{"formula": "CsCoO2", "sg": "P212121", "case": "transition: Néel", "xc": "PBE force theorem", "θCW (magnetic force theorem) [K]": -810, "magnon bandwidth from the magnetic force theorem [meV]": 180, "speed of spin waves within the force-theorem approach [km/s]": 56.9}
{"formula": "KTiF₄", "sg": "No. 123", "xc": "PBEsol", "calculated Eg [eV]": 0.00}
{"formula": "RbK₃Cl₅", "sg": "No. 12", "xc": "r2SCAN+rVV10", "density ρ [g/cm^3]": 2.00, "energy relative to competing phases [meV/atom]": 43, "cohesive energy per atom [eV per atom]": 3.15}
{"formula": "FeTa3O2", "sg": "Cmcm", "xc": "PBE", "volume [A^3/atom]": 12.7}
{"formula": "CsKSn₂O₃", "sg": "No. 166", "xc": "PBE", "volume [A^3/atom]": 25.8}
{"formula": "NiB", "sg": "No. 141", "xc": "r2SCAN", "compression modulus [GPa]": 277}
{"formula": "Cs2Rb2V3F10", "sg": "I4/mmm", "xc": "r2SCAN+U", "volume [A^3/atom]": 16.4}
{"formula": "CsGa27Ge25Te26", "sg": "P3", "xc": "r2SCAN+rVV10", "volume [A^3/atom]": 31.5}
{"formula": "Pt₂Al₅O₁₀H₃", "sg": "No. 166", "xc": "PBE", "net magnetic moment μ [μB/atom]": 0.00}
{"formula": "Hg₂TeI", "sg": "No. 63", "xc": "r2SCAN+D3", "enthalpy of formation [eV per atom]": -0.21}
{"formula": "TbCd₂", "sg": "No. 191", "lab value": "volume = 23.96 Å³/atom (diffraction)", "xc": "PBE", "volume [A^3/atom]": 24.8}
{"formula": "scheelite-type CaMoO₄", "sg": "No. 88", "case": "element: Mo", "xc": "PBEsol+U+V (U and V by linear response)", "largest magnetic moment on any atom calculated with PBEsol+U+V [μ_B]": 0.00}